Computed values

With r2SCAN meta-GGA, we obtain for Gd2O2Te (I4/mmm) a magnetization M of 0.0 μB per atom.
Calculations on NiAs-type TiSe (P63/mmc) with r2SCAN meta-GGA yield a magnetization M of 0.0 μB per atom.
Calculations on Ce₃MnGaS₇ (P6₃) with r2SCAN meta-GGA yield a magnetization M of 0.0 μB per atom.
Calculations on EuI₂ (Pnma) with r2SCAN+rVV10 yield a magnetization M of 2.3 μB per atom.
Calculations on CuMn₂(PO₄)₂ (P1̄) with r2SCAN+U yield a magnetization M of 0.7 μB per atom.
Calculations on double perovskite Ba₂CdReO₆ with r2SCAN meta-GGA yield a magnetization M of 0.1 μB per atom. As measured, Ba2CdReO6 (I4/m) has a saturation moment per atom of 0.021 μB (polycrystal, 2 K, magnetometry at 7 T).
With r2SCAN+U, we obtain for Pb₂CoWO₆ (C2/m) a magnetization M of 0.0 μB per atom.
With r2SCAN+U, we obtain for orthorhombic perovskite NaUO₃ a magnetization M of 0.0 μB per atom.
Calculations on 2H-NbSe₂ (P6₃/mmc) with r2SCAN+rVV10 yield a magnetization M of 0.3 μB per atom.
With r2SCAN+U, we obtain for Ruddlesden-Popper Sr₃Fe₂O₆ a magnetization M of 0.0 μB per atom.
Calculations on NH₄MnAs₃S₆ (R3) with r2SCAN meta-GGA yield a magnetization M of 0.0 μB per atom.
With r2SCAN meta-GGA, we obtain for EuPtSi (P213) a magnetization M of 2.3 μB per atom.
Calculations on KAg₂FeV₂O₈ (P3̄) with r2SCAN+U yield a magnetization M of 0.0 μB per atom.
Calculations on YbB₄ (P4/mbm) with r2SCAN meta-GGA yield a magnetization M of 0.0 μB per atom.
Calculations on NiV2O6 (P-1) with r2SCAN+U yield a magnetization M of 0.2 μB per atom.
With r2SCAN+rVV10, we obtain for C₈H₁₂CoN₂O₄S (Pmc2₁) a magnetization M of 0.1 μB per atom.